tetragonal Ca₂RhCuN (P4/mmm, no. 123)
functional: PET-OMat-S (machine-learned potential)
enthalpy of formation: -0.5 eV/atom

Ca2PdZn3 (R-3m)
functional: DFT (r2SCAN)
unit-cell edge length a: 5.407 Å
lattice constant c: 13.60 Å
volumetric mass density: 5.535 g/cm3
average nearest-neighbour interatomic distance: 2.868 Å

triclinic Ga₃Al₂Bi₄Sb (P1, no. 1)
functional: DFT (r2SCAN)
DOS near E_F (about ±0.4 eV): 0.043 states/eV per atom
frequency of the highest optical mode at Γ in the computed cell: 291.3 1/cm
mixing energy relative to Ga₃Al₂Sb₅ and Ga₃Al₂Bi₅ in the C2 structure: 4.146 meV per atom

monoclinic In₃AlN₃As (Cm, no. 8)
functional: DFT (r2SCAN)
minimum optical phonon frequency ω_min at the Γ point (imaginary modes negative): 93.39 1/cm

triclinic Ba₅Ca₃Cd₂ (P1, no. 1)
functional: hybrid DFT (HSE06)
bulk modulus B_0: 12 GPa

tetragonal Sc₂TiNbGe₂ (P4̄m2, no. 115)
functional: DFT (PBEsol)
DOS near E_F (about ±0.2 eV): 0.879 states/eV per atom
arithmetic mean of the Voigt and Reuss shear moduli: 46.28 GPa
aggregate Young's modulus Y (VRH): 122.3 GPa
single-crystal elastic constant C11: 140.2 GPa
single-crystal elastic constant C12: 122.2 GPa
single-crystal elastic constant C13: 67.75 GPa

hexagonal ZnWN₂ (P6₃mc, no. 186)
functional: DFT (r2SCAN)
DOS near E_F (about ±0.2 eV): 0.022 states/eV per atom

trigonal Mo₂TiS₃Se₃ (P3m1, no. 156), lattice parameters set to Hf₂TiS₃Se₃ values
functional: rVV10
minimum optical phonon frequency ω_min at the Γ point (imaginary modes negative): -71.64 1/cm

hexagonal Zr₂Zn₂GaGe (P6̄m2, no. 187)
functional: DFT (r2SCAN)
enthalpy of formation: -0.5 eV/atom

IrPt5Ni3 (P31m)
functional: PET-OMat-S (machine-learned potential)
single-crystal elastic constant C44: 74.66 GPa
Poisson's ratio (Voigt–Reuss–Hill average): 0.327
longitudinal sound velocity v_l (polycrystalline): 4.458 km s⁻¹
polycrystalline transverse sound velocity: 2.261 km s⁻¹
Debye temperature from elastic constants: 312.3 K

L21 ScCo₂Sn, 15 GPa
functional: DFT (r2SCAN)
DOS near E_F (about ±0.2 eV): 0.320 states/eV per atom
average band velocity magnitude at E_F: 4.955 10⁵ m/s
spin polarization around the Fermi energy: 66.50 %
largest single-site spin moment (m_max): 0.781 μ_B
experimental value: ScCo2Sn (Fm-3m) at ambient pressure: ordered moment 0.55 μB (for Co, magnetization at 5 K)

orthorhombic Nb₃Cu (Cmmm, no. 65)
functional: r2SCAN+rVV10
DOS near E_F (about ±0.2 eV): 0.795 states/eV per atom
average band velocity magnitude at E_F: 4.373 10⁵ m/s

rhombohedral CaB₂HfO₆ (R3̄c, no. 167), -1.2% (0001) biaxial strain
functional: DFT (r2SCAN)
energy relative to the unstrained structure: 2.685 meV per atom
direction-averaged in-plane stress σ_ip (positive for tension): -3.184 GPa

Rh2O3(II)-type indium oxide
functional: GW (G0W0 from PBE)
theoretical smallest direct gap: 1.873 eV
experimental value: In2O3 (cubic bixbyite, Ia-3): optical gap 3.75 eV

rhombohedral PbZnSe₂ (R3m, no. 160)
functional: MS-PBEl
theoretical smallest direct gap: 1.331 eV

rhombohedral In₄GaP₃Sb₂ (R3m, no. 160), 2 GPa
functional: DFT-LDA
theoretical band-gap energy: 0.0 eV

orthorhombic NbRuIrCo (Pmmm, no. 47), under biaxial strain of +1.6% in the (001) plane, other dimensions fixed
functional: MACE-MPA-0 (machine-learned potential)
remark: without LO-TO splitting
top zone-centre optical mode: 181 1/cm

monoclinic Na₂CrOCl₅ (Cm, no. 8)
functional: SCAN
magnetic moment per atom: 0.1 μ_B/atom

Heusler MnRu₂Sb
functional: OFR2
magnetic moment per atom: 1.0 μ_B/atom

tetragonal Sr₂K₂NiO₂S₂ (I4/mmm, no. 139)
functional: DFT (r2SCAN)
volumetric mass density: 3.796 g/cm3
average nearest-neighbour interatomic distance: 2.586 Å
unit-cell edge length a: 4.148 Å
lattice constant c: 20.76 Å
S-site bond length averaged over the 9 nearest neighbours: 3.126 Å

SrSiO3 (Pm-3m), at 15 GPa
functional: DFT (PBEsol)
minimum optical phonon frequency ω_min at the Γ point (imaginary modes negative): 273.4 1/cm
average high-frequency dielectric constant: 3.923
orientationally averaged refractive index in the long-wavelength limit: 1.981
n_e − n_o: 0.000
experimental value: SrSiO3 (monoclinic) at ambient pressure: refractive index 1.637 (at 589 nm, larger of two listed indices)

Al3AsSb2 (I-4m2)
functional: optB86b-vdW
enthalpy of formation: -0.2 eV/atom

rhombohedral HgZn₃S₃Te (R3m, no. 160), +1.6% uniaxial deformation along [11̄00], cell otherwise fixed
functional: DFT (PBEsol)
remark: without LO-TO splitting
top zone-centre optical mode: 316 1/cm

CsKSeS (P3m1)
functional: SCAN
enthalpy of formation: -1.1 eV/atom